Computed values

DFT-r2SCAN predicts that In2Pt2As (P3m1) has a bulk modulus K of 104 GPa.

Experiment gives CaMnO3 (orthorhombic perovskite, Pnma) a bulk modulus of 171 GPa (powder, angle-dispersive XRD under pressure). r2SCAN+U predicts that calcium manganite (Cmcm) has a bulk modulus K of 173 GPa.